Task: estimate the DFT (PBEsol) result for MnRh (Pm-3m).
Answer: volume 13.5 Å³/atom
When MnRh (Pm-3m) is measured, the volume is 14.10 Å³/atom (diffraction).